{"formula": "FePt4Zn", "sg": "P4/mmm", "case": "(101) surface, 10.6 Å film", "xc": "PBEsol", "total magnetic moment per atom [μB per atom]": 0.63}
{"formula": "orthorhombic HfNiP(010) surface", "sg": "Pnma, orthorhombic", "case": "thickness t = 7.3 Å", "xc": "r2SCAN+rVV10", "average DOS within approximately ±0.2 eV of the Fermi level [states/eV per atom]": 0.773}
{"formula": "chalcopyrite zinc tin arsenide", "case": "Mg_{Sn} defect, 1 out of 8", "experiment": "undoped ZnSnAs2 (I-42d): band gap = 0.65 eV", "xc": "HSE06", "calculated largest gap near E_F [eV]": 0.638, "calculated highest occupied to lowest unoccupied eigenvalue gap [eV]": 0.000}
{"formula": "cubic HfFeIrGa", "sg": "F4̄3m, cubic", "xc": "HSE06", "calculated VBM–CBM gap [eV]": 1.11}
{"formula": "rhombohedral Bi₂PoSe₂", "sg": "R3m, rhombohedral", "case": "atomically thin sheet, 1-layer-thick film", "xc": "TASK", "remark": "doubtful", "electron affinity [eV]": 4.63}
{"formula": "cubic Hf₂Rh₆C", "sg": "Fm3̄m, cubic", "xc": "PET-OMAD-S (machine-learned potential)", "lowest zone-center optical phonon frequency (negative if imaginary) [cm^-1]": 93.15}
{"formula": "tetragonal Y₄AuAl₃", "sg": "P4/mmm, tetragonal", "xc": "PET-MAD-S 1.6 (machine-learned potential)", "single-crystal elastic constant C44 [GPa]": 50.83, "Poisson's ratio (Hill)": 0.276, "aggregate compressional wave velocity V_P [km s⁻¹]": 4.448, "polycrystalline transverse sound velocity [km s⁻¹]": 2.474, "θ_D^el [K]": 287.1}
{"formula": "monoclinic Ta₂W₃Si₁₀(100) surface", "sg": "C2/m, monoclinic", "case": "thickness t = 12.5 Å", "xc": "r2SCAN+rVV10", "average DOS within approximately ±0.2 eV of the Fermi level [states/eV per atom]": 0.357}
{"formula": "tetragonal Co₂ZrSi₂", "sg": "I4/mmm, tetragonal", "xc": "HSEsol", "average DOS within approximately ±0.4 eV of the Fermi level [states/eV per atom]": 0.292}
{"formula": "orthorhombic scandium(III) sulfide", "sg": "Fddd, orthorhombic", "case": "Se_{S} defect (site 2 of 2), 1 out of 24", "xc": "r2SCAN", "substitution energy [eV]": 0.47}
{"formula": "orthorhombic Fe₂Co₃Ni₃B₄", "sg": "Amm2, orthorhombic", "xc": "PBEsol", "total magnetic moment per atom [μB per atom]": 0.56}
{"formula": "tetragonal RhCu₂Al₃", "sg": "P4/mmm, tetragonal", "xc": "HSE06", "calculated VBM–CBM gap [eV]": 0.00}
{"formula": "MgY2S3", "case": "(100) film, about 8 Å thick ({110} on the underlying cubic axes)", "xc": "HSE06", "average DOS within approximately ±0.2 eV of the Fermi level [states/eV per atom]": 0.244}
{"formula": "cubic dizirconium carbide", "sg": "Fd3̄m, cubic", "xc": "r2SCAN", "E_form [eV per atom]": -0.79}
{"formula": "Sc6Zr2Ag", "case": "(10-10) film, about 15 Å thick (on the ordered crystal's own axes), with Y for the outermost Sc", "xc": "PBEsol", "work function [eV]": 3.52}
{"formula": "Li2CeN2", "sg": "P-3m1", "case": "(10-11) surface, 5.4 Å film", "xc": "r2SCAN", "specific surface energy [J m⁻²]": 0.76}
{"formula": "Mo5Ge3C", "sg": "P63/mcm", "case": "N substituting for C, 1 in 4", "xc": "r2SCAN", "lattice parameter a [Å]": 7.420, "lattice constant c [Å]": 5.291, "average nearest-neighbor distance at the 6-coordinate dopant site [Å]": 2.131, "volume change per atom [%]": -0.086}
{"formula": "tetragonal Co₂NiCu₂(110) surface", "sg": "I4mm, tetragonal", "case": "thickness t = 5.2 Å", "xc": "PBEsol", "work function [eV]": 4.83}
{"formula": "GaAlAsSb", "sg": "R3m", "case": "(11-20) surface, 10.4 Å film", "xc": "HSE06", "electron affinity [eV]": 4.07}
{"formula": "ScHfCu", "sg": "P4/nmm", "case": "(100) surface, 4.7 Å film", "xc": "PBEsol", "specific surface energy [J m⁻²]": 1.86}
{"formula": "cubic TiTaWMo", "sg": "F4̄3m, cubic", "case": "neutral Ti_{W} defect, 32-atom supercell, referenced to the pure elements", "xc": "HSE06", "remark": "doubtful: it includes the strain energy of another functional's geometry", "defect formation energy [eV]": -0.09}
{"formula": "orthorhombic NpSi(001) surface", "sg": "Cmcm, orthorhombic", "case": "thickness t = 10.2 Å", "xc": "HSE06", "work function [eV]": 4.04}
{"formula": "hexagonal CaCuBi", "sg": "P6₃mc, hexagonal", "case": "Te_{Bi} defect, 1 out of 8", "xc": "SG4", "average DOS within approximately ±0.4 eV of the Fermi level [states/eV per atom]": 0.279}
{"formula": "monoclinic Ti₃Ga₂", "sg": "C2/m, monoclinic", "xc": "PBEsol", "average DOS within approximately ±0.4 eV of the Fermi level [states/eV per atom]": 0.909, "spin polarization around the Fermi energy [%]": -2.23, "maximum atom-resolved spin moment [μ_B]": 0.334}
{"formula": "orthorhombic Ag₂CrGaF₈(010) surface", "sg": "Cmmm, orthorhombic", "case": "thickness t = 11.4 Å", "xc": "HSE06", "maximum atom-resolved spin moment [μ_B]": 2.570}
{"formula": "tetragonal Ti₄RhPd", "sg": "P4/mmm, tetragonal", "xc": "r2SCAN+D3(BJ)-ATM", "E_form [eV per atom]": -0.56}
{"formula": "tetragonal Sc₅RhIn₄(101) surface", "sg": "P4/mmm, tetragonal", "case": "thickness t = 12.5 Å", "xc": "PBEsol", "work function [eV]": 3.48}
{"formula": "Li3TaO4", "sg": "C2/m", "case": "(010) surface, 6.1 Å film", "xc": "r2SCAN", "electron affinity [eV]": 2.17}
{"formula": "La2Pd4GaAs3", "sg": "C222", "xc": "HSE06", "average DOS within approximately ±0.4 eV of the Fermi level [states/eV per atom]": 0.354}
{"formula": "Ni3C", "sg": "R-3c", "case": "O substituting for C, 1 in 8", "xc": "N12", "average DOS within approximately ±0.4 eV of the Fermi level [states/eV per atom]": 0.624}
{"formula": "orthorhombic Cs₂InCrI₃Cl₃", "sg": "Fmm2, orthorhombic", "xc": "PBEsol+U", "remark": "doubtful: it includes the strain energy of another functional's geometry", "alloy formation enthalpy from the Fm3̄m parent compounds Cs₂InCrCl₆ and Cs₂InCrI₆ [meV per atom]": 21.00}
{"formula": "Mn2Fe5Co", "sg": "P-6m2", "case": "(11-20) surface, 3.7 Å film", "xc": "r2SCAN", "remark": "doubtful", "specific surface energy [J m⁻²]": 1.85}